DFT results

crystal, space group, system, theory, remark, result, lab value
RuCoNiSi6, Imm2, -, PET-OMat-S (machine-learned potential), -, volume per atom 13.8 Å³ per atom, -
PbFCl-type OSZr, -, -, r2SCAN, -, direction-averaged hole mass mh (harmonic mean) 0.492 m_e, -
LiPbN, P42/mmc, at 4.5 GPa, PET-MAD-S 1.6 (machine-learned potential), without LO-TO splitting, top zone-centre optical mode 821 cm-1, -
GeO7SiY2, Cm, -1% uniaxial strain along [010], HSEsol, -, calculated lowest direct band-gap energy E_dir 6.175 eV, -
zinc-blende CdSe, F-43m, +2% biaxial strain in the (001) plane, GW (G₀W₀@PBE), -, calculated lowest direct band-gap energy E_dir 1.136 eV, "unstrained CdSe (sphalerite, F-43m): band gap = 1.7 eV (300 K, direct)"
MoTi, Cmmm, -0.5% biaxial strain in the (001) plane, AM05, -, density of electronic states g(E) within roughly 0.2 eV on either side of the Fermi level 1.218 states/eV per atom; average band velocity magnitude at EF 4.424 10⁵ m/s; strain energy Es 1.030 meV/atom; average in-plane stress (tensile positive) -1.217 GPa, -
Sb4Se3Te3, -, "sheet, -3% biaxial strain in its plane", PBE, -, IP 4.77 eV, -
ZrSnTe4, Cmmm, -, PBEsol, -, ΔHf -0.30 eV per atom, -
wurtzite OZn, P6_3mc, -0.8% uniaxial strain along [1-100], PBE+U, -, volume per atom 11.7 Å³ per atom, "unstrained OZn (P63mc): volume = 11.90 Å³/atom (298 K, diffraction)"
BaSrHf2O6, P4/mmm, +1.2% shear strain between [110] and [001], r2SCAN, -, calculated lowest direct band-gap energy E_dir 4.457 eV, -
Co2Ge3Pt2Si, Pm, -, LDA, -, ΔHf -0.43 eV per atom, -
CdLi2P2Zn, R3m, -2% biaxial strain in the (0001) plane, PBEsol, -, strain energy Es 6.527 meV/atom; average in-plane stress (tensile positive) -3.115 GPa, -
Ag, Fm-3m, -, r2SCAN, -, transverse elastic wave velocity in the polycrystal 1.715 km s⁻¹; elastic Debye temperature θD 222.5 K, "transverse speed of sound = 1590 m/s (from measured elastic properties), Debye temperature = 225 K (bulk)"
CNNb2, R-3m, +1.6% uniaxial strain along [0001], WC, -, density of electronic states g(E) within roughly 0.2 eV on either side of the Fermi level 0.314 states/eV per atom; average band velocity magnitude at EF 7.198 10⁵ m/s, -
ordered PdGe0.5Si0.5, P2_1/m, "+2.25% biaxial strain in the (010) plane, other dimensions held", PBEsol, -, density of electronic states g(E) within roughly 0.2 eV on either side of the Fermi level 0.284 states/eV per atom; strain energy Es 14.31 meV/atom; average in-plane stress (tensile positive) 6.464 GPa, -
As2MnO7Sr, P-1, -, r2SCAN, -, largest on-site spin moment 4.580 μB, -
C6GeSi6Sn, R3m, +2% uniaxial strain along [11-20], GFN1-xTB (tight binding), -, density of electronic states g(E) within roughly 0.4 eV on either side of the Fermi level 0.077 states/eV per atom, -
AlB2-type CrB2, P6/mmm, -, AM05, doubtful, volume per atom 7.3 Å³ per atom, volume = 7.82 Å³/atom (diffraction)
SSeSn2Te2, P3m1, -, rev-vdW-DF2, -, ΔHf -0.20 eV per atom, -
BaO9Sn3Sr2, P4/mmm, +2.4% uniaxial strain along [110], r2SCAN, -, strain averaged over the two transverse directions -0.559 %, -
InTe, Fm-3m, -, PBE+D3, -, volume per atom 30.5 Å³ per atom, volume = 29.22 Å³/atom (diffraction)
CoMn, Pmmn, -, PBEsol, -, density of electronic states g(E) within roughly 0.2 eV on either side of the Fermi level 1.528 states/eV per atom, -
SbTe3, R3m, -, LAK, -, density of electronic states g(E) within roughly 0.2 eV on either side of the Fermi level 0.555 states/eV per atom; average band velocity magnitude at EF 8.314 10⁵ m/s, -
Cd2Hg2S3Se, P3m1, -, AM05, doubtful: the gap is so narrow that the bands may be crossed or inverted, calculated lowest direct band-gap energy E_dir 0.019 eV, -
AlGaIn2Sb4, Cm, "+4.5% biaxial strain in the (001) plane, other dimensions held", PBE, -, average nearest-neighbor distance ⟨dNN⟩ 2.811 Å; minimum first-shell coordination distance d_min of Al 2.743 Å; maximum distance from Al to its first-shell neighbors 2.820 Å, -
wurtzite ZnS, P63mc, started as wurtzite, HSE06@PBE, -, calculated lowest direct band-gap energy E_dir 3.467 eV, "band gap = 3.91 eV (2H, 2 K, gap at Gamma)"
Hf2S3Se, -, sheet, PBE, -, IP 6.05 eV, -
Ag3Cu3Sn2, Pm, -, PW91, -, density of electronic states g(E) within roughly 0.2 eV on either side of the Fermi level 0.287 states/eV per atom, -
BiNa3O4, Cmmm, "-2.4% biaxial strain in the (001) plane, other dimensions held", PBEsol, -, strain energy Es 8.084 meV/atom; average in-plane stress (tensile positive) -4.010 GPa, -
Br2ClNi2P, -, "two-dimensional structure, -1.5% uniaxial strain in its plane, at right angles to a shortest lattice vector", RPBE, -, density of electronic states g(E) within roughly 0.2 eV on either side of the Fermi level 0.407 states/eV per atom; near-EF spin polarization 4.84 %; largest on-site spin moment 0.847 μB; 2D uniaxial stress σ (positive in tension) -0.770 N/m, -
BaSrHfSnO6, Pmmm, "+1.6% uniaxial strain along [010], other dimensions held", PBE, doubtful, direction-averaged hole mass mh (harmonic mean) 1.207 m_e, -
orthorhombic PtSi, Pnma, -, r2SCAN, -, volume per atom 15.1 Å³ per atom, volume = 14.79 Å³/atom (diffraction)